Calculations on Cs<sub>2</sub>Cu<sub>2</sub>TiSe<sub>4</sub> [P4<sub>2</sub>/mcm] (at p = 0.5 GPa) with DFT-PBEsol yield a lattice parameter a of 5.760 Å, a lattice constant c of 14.13 Å, a volumetric mass density of 5.363 g/cm³, a mean nearest-neighbour distance of 2.676 Å, a shortest center-to-vertex distance in the Cs coordination polyhedron of 3.611 Å and a distance from cesium to the furthest atom in its first coordination sphere of 4.198 Å. In the lab, Cs2Cu2TiSe4 (P42/mcm) at ambient pressure shows a = 5.852, c = 14.234 Å (153 K, diffraction).
Calculations on MgCdZnO<sub>3</sub> [Cm] (at p = 4 GPa) with DFT-PBEsol yield a lattice parameter a of 11.00 Å, a lattice parameter b of 3.288 Å, a lattice constant c of 4.669 Å, a volumetric mass density of 5.428 g/cm³, a mean nearest-neighbour distance of 1.985 Å and a shortest center-to-vertex distance in the Mg coordination polyhedron of 1.943 Å.